DFT results

We ran r2SCAN+D3(BJ) on AlBrClI (P1, #1) and found that its average volume per atom is 29 Å³ per atom.
When AuBa2 (C2/m, #12) is calculated with PBEsol, the average volume per atom is 39 Å³ per atom.
We ran HSE06 on Na2PtSe2 (Cmc21, #36) (+1.2% uniaxial deformation along [010]) and found that its average volume per atom is 23 Å³ per atom.
We ran PET-OMat-S (machine-learned potential) on L12 Pd3V (+2.25% uniaxial deformation along [111]) (remark: not the ground state) and found that its average volume per atom is 15 Å³ per atom. Experiment gives unstrained Pd3V (I4/mmm) a volume of 14.34 Å³/atom (diffraction).
We ran r2SCAN on BiCsKLi (R3m, #160) (remark: doubtful: two programs disagree under PBEsol) and found that its average volume per atom is 44 Å³ per atom.
We ran LDA on GeSiW2 (Fm-3m, #225) and found that its average volume per atom is 14 Å³ per atom.
We ran PBEsol on CSiSn (Imm2, #44) (+2.4% biaxial strain parallel to (001)) and found that its average volume per atom is 17 Å³ per atom.
When AlIr4Ti5 (P4/mmm, #123) is calculated with MACE-MPA-0 (machine-learned potential), the average volume per atom is 15 Å³ per atom.
When anatase-type zirconia (I41/amd, #141) is calculated with rigid-ion Morse (force field), the average volume per atom is 14 Å³ per atom. When ZrO2 (P21/c) is measured, the volume is 11.73 Å³/atom (298 K, diffraction).
When Ga5IrY (P4/mmm, #123) is calculated with HSE06, the average volume per atom is 18 Å³ per atom.
When Heusler ScPd2In (Fm-3m) is calculated with LAK, the average volume per atom is 19 Å³ per atom.
We ran HSE06 on Al3AsGa2P4 (Imm2, #44) (at p = 8 GPa) and found that its average volume per atom is 19 Å³ per atom.
We ran r2SCAN+SOC on AuPdZn (I4mm, #107) and found that its average volume per atom is 15 Å³ per atom.
We ran LDA on GeSn (C2/m, #12) and found that its average volume per atom is 23 Å³ per atom.
When LaNbO4 (I41/amd) is calculated with MACE-MPA-0+D3(BJ) (machine-learned potential), the average volume per atom is 17 Å³ per atom. Measurements on LaNbO4 (C2/c) find a volume of 13.95 Å³/atom (diffraction).
We ran optB88-vdW on MgSSe4Zn4 (I-4m2, #119) (+2% uniaxial deformation along [001]) and found that its average volume per atom is 23 Å³ per atom.
When In5N4P (R3m, #160) (-0.75% uniaxial deformation along [0001]) is calculated with PBEsol, the average volume per atom is 17 Å³ per atom.
We ran PBEsol on Pb3Si5 (R3m, #160) and found that its average volume per atom is 27 Å³ per atom.
We ran r2SCAN on IrNiSi2 (Pmm2) and found that its average volume per atom is 12 Å³ per atom.
When Nb2Pd3 (Immm) (+3% uniaxial strain along [010]) is calculated with HSE06, the average volume per atom is 16 Å³ per atom.
When In2Al2PSb3 (P3m1) is calculated with rMS-RPBEl, the average volume per atom is 30 Å³ per atom.
When AgCuIn4Sn4 (Amm2, #38) is calculated with PET-OMAD-S (machine-learned potential), the average volume per atom is 23 Å³ per atom.
When AuHf3Ru2 (P4/mmm, #123) is calculated with HSE06, the average volume per atom is 18 Å³ per atom.
We ran SG4 on YPdAuAg (F222) and found that its average volume per atom is 18 Å³ per atom.
When Mg2Se3TeZn2 (C2, #5) is calculated with PBE0, the average volume per atom is 26 Å³ per atom.
When TiIrPtAu (Pmmm) is calculated with optB88-vdW, the average volume per atom is 16 Å³ per atom.
When AgAuIn4 (P4/mmm, #123) is calculated with r2SCAN, the average volume per atom is 24 Å³ per atom.
When chalcopyrite zinc germanium phosphide (I-42d, #122) (-1% biaxial strain parallel to (110)) is calculated with HSE06, the average volume per atom is 20 Å³ per atom. As measured, unstrained ZnGeP2 (I-42d) has a volume of 20.05 Å³/atom (diffraction).
We ran SevenNet-l3i5 (machine-learned potential) on AlNbTi (P63/mmc, #194) and found that its average volume per atom is 17 Å³ per atom.
We ran PBEsol on wurtzite AlSb (P63mc) (-0.75% biaxial strain in the (0001) plane) and found that its average volume per atom is 29 Å³ per atom. In the lab, unstrained AlSb (F-43m) shows a volume of 28.86 Å³/atom (diffraction).
We ran PBEsol on PdPt3 (I4/mmm, #139) (-1.5% biaxial strain parallel to (001)) and found that its average volume per atom is 15 Å³ per atom.
When Zn5Zr (P2/m, #10) is calculated with r2SCAN, the average volume per atom is 16 Å³ per atom.